compound & symmetry & case & functional & remark & result & lab value \\
\hline
MoSTe & Cm, No. 8 & uniaxially strained by +1.5% along [010] & HSE06+D3(BJ) & - & computed smallest direct gap 1.633 eV; energy relative to the unstrained cell 2.521 meV/atom; uniaxial stress, positive in tension 2.660 GPa & - \\
tetragonal barium peroxide & - & - & r2SCAN meta-GGA & - & computed smallest direct gap 2.692 eV & - \\
ordered Hg$_{0.75}$Zn$_{0.25}$Te & Amm2, No. 38 & pressurized to 1 GPa & HSE06 hybrid DFT & - & computed smallest direct gap 0.431 eV & - \\
lead metatantalate & C2/m, No. 12 & - & evGW0@r2SCAN & - & computed smallest direct gap 5.508 eV & - \\
Sr$_2$PbS$_3$ & P$\bar{3}$m1, No. 164 & - & DSH & - & computed smallest direct gap 3.222 eV & - \\
NaIrS$_2$ & R$\bar{3}$m, No. 166 & - & HSE06 hybrid DFT & - & computed smallest direct gap 2.300 eV; hole mass (harmonic mean over directions) 0.955 m_e & - \\
ordered GeSe$_{0.5}$Te$_{0.5}$ & R3m, No. 160 & - & r2SCAN0 & - & computed smallest direct gap 2.026 eV & - \\
Li$_2$BeSiTe$_4$ & I$\bar{4}$, No. 82 & pressurized to 4 GPa & HSE06 hybrid DFT & - & computed smallest direct gap 2.344 eV & - \\
PbSnS$_2$ & Amm2, No. 38 & - & HSE06 hybrid DFT & - & computed smallest direct gap 1.340 eV & - \\
TiRuAl$_2$ & F$\bar{4}$3m, No. 216 & - & B1WC & - & computed smallest direct gap 1.183 eV & - \\
ordered In$_{0.5}$Ga$_{0.5}$N & R3m, No. 160 & biaxially strained by +1% in the (0001) plane & HLE17 & - & computed smallest direct gap 0.606 eV & In0.5Ga0.5N (alloy, wurtzite, P63mc): band gap 1.75 eV (film, 295 K, optical absorption) \\
Hf$_3$PbO$_8$ & Immm, No. 71 & biaxially strained by -1% in the (001) plane & optB86b-vdW & - & computed smallest direct gap 1.581 eV & - \\
Ga$_6$Se$_5$S & P3m1, No. 156 & - & r2SCAN meta-GGA & - & computed smallest direct gap 1.479 eV & - \\
La4Ti3O12 & R-3 & - & HISS & - & computed smallest direct gap 5.307 eV & band gap 3.9 eV (powder, diffuse reflectance) \\
ordered Cd$_{0.2}$Mg$_{0.8}$O & I$\bar{4}$m2, No. 119 & - & TASK & - & computed smallest direct gap 3.329 eV & - \\
MoBr$_6$ & R$\bar{3}$, No. 148 & pressurized to 4 GPa & sX-LDA & doubtful: the gap is so narrow that the bands may be crossed or inverted & computed smallest direct gap 0.169 eV & - \\
CdHgZn2S4 & Cm & -0.75% uniaxial strain along [010] & evGW0@r2SCAN & - & computed smallest direct gap 2.164 eV & - \\
BeO & P42/mnm & +4.5% uniaxial strain along [100], other dimensions held & HISS & - & computed smallest direct gap 9.920 eV & unstrained BeO (wurtzite, P63mc): band gap 10.6 eV \\
InAlS$_3$ & R3c, No. 161 & under uniaxial strain of -4.5% in the [0001] direction, other dimensions fixed & DSH & - & computed smallest direct gap 3.329 eV & - \\
BiCuO$_2$ & P6$_3$/mmc, No. 194 & fixed YCuO$_2$ cell & HSE06 hybrid DFT & - & computed smallest direct gap 2.721 eV & - \\
Ca$_2$MgAsClI$_2$ & Pm, No. 6 & - & HSE06 hybrid DFT & - & computed smallest direct gap 1.933 eV & - \\
CsRbCd$_2$P$_2$ & P4mm, No. 99 & +1.6% (001) biaxial strain, out-of-plane dimension fixed & r2SCAN meta-GGA & - & computed smallest direct gap 0.782 eV & - \\
Ge$_5$SSe$_2$Te$_2$ & Cm, No. 8 & - & WC & - & computed smallest direct gap 0.507 eV & - \\
AgLiZnTe$_2$ & P3m1, No. 156 & fixed NaLiZnTe$_2$ cell & CAM-B3LYP & - & computed smallest direct gap 3.883 eV & - \\